In2Ga2As3Sb in P3m1, at 2 GPa
functional: r2SCAN+D3(BJ)-ATM
atomic volume: 26 Å3/atom

Heusler ScPd2Sn, +1% uniaxial strain along [001]
functional: HSE06 hybrid DFT
calculated band gap: 0.0 eV
observed: unstrained ScPd2Sn (Fm-3m): band gap 0 eV (a metal, no gap)

AlHf4N4 in I4/m, at 16 GPa
functional: r2SCAN meta-GGA
remark: without LO-TO splitting
highest optical phonon frequency at Γ: 604 1/cm

ScTiZn4Al2 in P4/mmm
functional: PET-OMat-S (machine-learned potential)
elastic tensor component C11: 123.7 GPa
elastic tensor component C12: 40.48 GPa
elastic tensor component C13: 77.61 GPa
elastic tensor component C33: 98.76 GPa
elastic tensor component C44: 49.47 GPa

Au3Ni in P6_3/mmc
functional: r2SCAN meta-GGA
DOS near E_F (about ±0.2 eV): 0.577 states/eV per atom

MgCdZnSe3 in P6_3mc
functional: DFT (PBEsol)
atomic volume: 26 Å3/atom

GePb2Si2C4Sn in P1, +1% uniaxial strain along [001], other dimensions held
functional: HSE06 hybrid DFT
average distance from each atom to its closest neighbor: 2.055 Å
shortest Sn–neighbor distance in the first coordination shell: 2.196 Å
maximum distance from Sn to its first-shell neighbors: 2.267 Å

CsGeO6I in P312
functional: mBEEF
ΔE_f: -1.3 eV/atom

2H-MoTe2 in P63/mmc, +1% uniaxial strain along [0001]
functional: r2SCAN+rVV10
remark: without LO-TO splitting
highest optical phonon frequency at Γ: 293 1/cm
observed: unstrained MoTe2 (P63/mmc): highest zone-centre phonon 290 cm⁻¹ (micro-Raman)

Mo4Pt3Cu in Cmm2
functional: PET-OMat-S (machine-learned potential)
atomic volume: 15 Å3/atom

Ba2Ca2SiGeSe8 in Pm, on the lattice of Ba2Ca2SiGeS8
functional: DD-RSH-CAM
calculated band gap: 2.9 eV

GaAlBSb3 in C2221
functional: r2SCAN meta-GGA
min. optical phonon freq. at Γ (imag. as negative): 64.76 1/cm
average lattice thermal conductivity at 300 K: 27.93 W/(m·K)
average κ_L at 300 K (isotopically pure): 28.66 W/(m·K)

ScPb in Cmcm
functional: DFT-LDA
atomic volume: 24 Å3/atom

Zr2VMo in R-3m
functional: r2SCAN meta-GGA
calculated band gap: 0.0 eV

Rh10SnPb in C2/m
functional: WC
DOS near E_F (about ±0.4 eV): 1.257 states/eV per atom

Al5InAs6 in P-31m
functional: PET-OMat-S (machine-learned potential)
remark: without LO-TO splitting
highest optical phonon frequency at Γ: 287 1/cm

Hf3Mn2In in Cmmm
functional: DFT (PBEsol)
ΔE_f: -0.1 eV/atom

In3AlS6 in Cm, at 2 GPa
functional: PET-OMat-S+D3(BJ) (machine-learned potential)
atomic volume: 21 Å3/atom

NbCu2 in I4/mmm
functional: RPA@r2SCAN
ΔE_f: 0.1 eV/atom

PbNbO3 in Pm-3m
functional: MACE-MPA-0 (machine-learned potential)
remark: without LO-TO splitting
highest optical phonon frequency at Γ: 409 1/cm

Ag2CdSnSe2Te2 in Fmm2
functional: HSE06 hybrid DFT
electron band mass: 0.08 m0

MgGeSe2 in P-3m1
functional: DFT (PBEsol)
electron band mass: 0.15 m0

TiPb2O6 in P-31m
functional: WC
hole effective mass (harmonic mean over directions): 0.367 m0
modulus of rigidity (Hill average): 72.49 GPa
E_VRH: 188.7 GPa
elastic tensor component C11: 272.0 GPa
elastic tensor component C12: 141.2 GPa

Hf4ZnSnN2 in P-6m2
functional: LDA+SOC
remark: doubtful: it includes the strain energy of another functional's geometry
ΔE_f: -1.2 eV/atom

KNa2MgH5 in Immm
functional: TASK
hole effective mass (harmonic mean over directions): 1.268 m0

V6IrGa in Pm-3
functional: r2SCAN meta-GGA
mass per unit volume: 8.788 g/cc
average distance from each atom to its closest neighbor: 2.422 Å
cell length a: 4.751 Å
⟨d_NN⟩ (Ga site, 12-fold coordination): 2.663 Å

LaBiO2Se in P2_1/m
functional: r2SCAN+D3(BJ)
average high-frequency dielectric constant: 6.500
n_∞ (orientational average): 2.550

lead scandium niobate in R-3
functional: DFT (PBEsol)
atomic volume: 13 Å3/atom

Ga4PAs3 in P-43m
functional: PET-MAD-S 1.6 (machine-learned potential)
average lattice thermal conductivity at 300 K: 31.08 W/(m·K)
average κ_L at 300 K (isotopically pure): 31.69 W/(m·K)

AlGa3Se4F4 in P3m1
functional: rVV10
electron band mass: 0.22 m0

WTlOBr4 in C2/m, -0.8% biaxial strain in the (100) plane
functional: optB88-vdW
DOS near E_F (about ±0.2 eV): 0.878 states/eV per atom

La2PtNiB2N2 in P-4m2
functional: HSE06 hybrid DFT
ΔE_f: -1.1 eV/atom